Q: What does DFT-r2SCAN give for NaCuMgSiS4 in Pc?
A: The cell volume per atom is 20.8 A^3/atom.

Task: estimate the DFT-r2SCAN result for WSi2 (tungsten silicide) in F222 (spin-restricted).
Answer: cell volume per atom 13.4 A^3/atom
In the lab, WSi2 (I4/mmm) shows a volume of 13.48 Å³/atom (diffraction).

Q: What does DFT-r2SCAN give for the Ta-W compound TaW3 in Imma?
A: The cell volume per atom is 16.3 A^3/atom.

Q: What does r2SCAN+rVV10 give for Cs2Mg8Te9 (cesium magnesium telluride) in Pm-3m?
A: The cell volume per atom is 35.4 A^3/atom.

Task: estimate the DFT-r2SCAN result for ordered MgAs0.5P0.5 in P2_12_12_1.
Answer: cell volume per atom 21.3 A^3/atom

Q: What does DFT-r2SCAN give for the Nb-W-Mo compound Nb3W2Mo4 in P-3m1?
A: The cell volume per atom is 16.4 A^3/atom.

Q: What does DFT-r2SCAN give for ZnAlGeN3 in I-42d?
A: The cell volume per atom is 11.0 A^3/atom.

Q: What does DFT-r2SCAN give for the Y-Sn compound YSn in Cmcm?
A: The cell volume per atom is 27.5 A^3/atom.

Task: estimate the r2SCAN+rVV10 result for Be3N2 (beryllium nitride) in P2_13.
Answer: cell volume per atom 6.8 A^3/atom
As measured, Be3N2 (Ia-3) has a volume of 6.75 Å³/atom (diffraction).

Q: What does DFT-r2SCAN give for La4LuBiV6O24 in F222?
A: The cell volume per atom is 14.6 A^3/atom.

Q: What does DFT-r2SCAN give for CsTeO3 in I4mm?
A: The cell volume per atom is 18.8 A^3/atom.

Q: What does DFT-HSE06 give for BeS3 (beryllium sulfide) in I-43m?
A: The cell volume per atom is 20.5 A^3/atom.

Q: What does DFT-r2SCAN give for Ca2LaBiGe2O9 in P2_1/c?
A: The cell volume per atom is 15.2 A^3/atom.

Task: estimate the DFT-HSE06 result for bixbyite-type Al2O3.
Answer: cell volume per atom 8.7 A^3/atom
Measurements on Al2O3 (R-3c) find a volume of 8.50 Å³/atom (diffraction).

Task: estimate the DFT-r2SCAN result for ZrB2 in I41/amd.
Answer: cell volume per atom 10.3 A^3/atom
When ZrB2 (P6/mmm) is measured, the volume is 10.18 Å³/atom (diffraction).

Q: What does DFT-r2SCAN give for Sc3VB8 (scandium vanadium boride) in P6/mmm?
A: The cell volume per atom is 9.4 A^3/atom.